How well do first-principles methods describe C10H8O5 (P-1)?

Volume
- calculated, r²SCAN+rVV10: 9.67 Å³/atom
- expt.: 10.29 Å³/atom (150 K, diffraction)